First-principles data

## Na3AlF6 (space group P21/c)
PET-MAD (a learned potential that was trained on r2SCAN), at its own relaxed structure and not DFT's results
volume: 11.5 Å³ per atom
measured: volume 11.74 Å³/atom (diffraction)

## layered lithium cobaltate
r2SCAN+D3, Reuss's bound, as under hydrostatic pressure results
B0: 164 GPa
measured: bulk modulus 149 GPa

## HfRh3 (space group Pm-3m)
LAK results
total magnetic moment per atom: 0.00 μB per atom

## chalcopyrite lithium indium ditelluride
PBEsol results
ΔHf: -0.58 eV atom⁻¹

## rock salt lead monoselenide (space group Fm-3m)
LAK results
shear modulus of a randomly oriented polycrystal: 26.7 GPa
isotropic Young's modulus: 67.1 GPa
Poisson's ratio (polycrystalline average): 0.254
elastic modulus C11: 106 GPa
elastic modulus C12: 15.4 GPa
elastic modulus C13: 15.4 GPa
measured: shear modulus 25.4 GPa, Young's modulus 64.8 GPa, Poisson's ratio 0.291 (isotropic average of measured elastic constants), C11 123.7 GPa (rock salt, 298 K), C12 19.7 GPa (rock salt, 77.4 K)

## cubic strontium metagermanate
vdW-DF2 results
volume: 12.2 Å³ per atom
measured: SrGeO3 (C2/c): volume 15.91 Å³/atom (293 K, diffraction)

## Bi2MnTe4 (manganese bismuth telluride) (space group R-3m)
rVV10 results
shear modulus of a randomly oriented polycrystal: 17.8 GPa
isotropic Young's modulus: 45.6 GPa
Poisson's ratio (polycrystalline average): 0.284
elastic modulus C11: 63.4 GPa
elastic modulus C12: 24.9 GPa
elastic modulus C13: 25.0 GPa

## α-tristrontium phosphate
PBEsol results
ΔHf: -2.99 eV atom⁻¹
measured: formation enthalpy -987.3 kcal/mol (298 K)

## bcc elemental potassium
r2SCAN+D3 results
B0: 4 GPa
measured: bulk modulus 3.2 GPa (experimental value quoted from Kittel's table)

## rock-salt AgF (space group Fm-3m)
AM05 results
volume: 14.9 Å³ per atom
measured: volume 14.89 Å³/atom (diffraction)

## RhCeAs (space group Pnma)
AM05 results
shear modulus of a randomly oriented polycrystal: 38.8 GPa
isotropic Young's modulus: 104 GPa
Poisson's ratio (polycrystalline average): 0.337
elastic modulus C11: 85.5 GPa
elastic modulus C12: 77.2 GPa
elastic modulus C13: 107 GPa

## L10 HgPt
optB88-vdW results
vL: 3.22 km s⁻¹
transverse sound speed cT: 1.31 km s⁻¹
TD: 167 K
measured: HgPt (tetragonal, P4/mmm): Debye temperature 206 K (from recoil-free fraction, in two-phase HgPt/Hg2Pt sample, 199Hg Mössbauer spectroscopy)

## delta-aluminum oxide hydroxide (space group Pmn2_1)
SCAN results
elastic modulus C33: 374 GPa
elastic modulus C44: 178 GPa
elastic modulus C66: 137 GPa

## chalcopyrite zinc tin diphosphide
MS2 results
B0: 73 GPa
measured: bulk modulus 69.4 GPa (chalcopyrite, 298 K)

## half-Heusler NiTiSb
r2SCAN+D4 results
lattice constant a: 5.894 Å
measured: a = 5.878 Å (diffraction)

## YAG (yttrium aluminium garnet) (space group Ia-3d)
HSE06+D3 results
TD: 756 K
measured: Debye temperature 754 K (cubic, single crystal)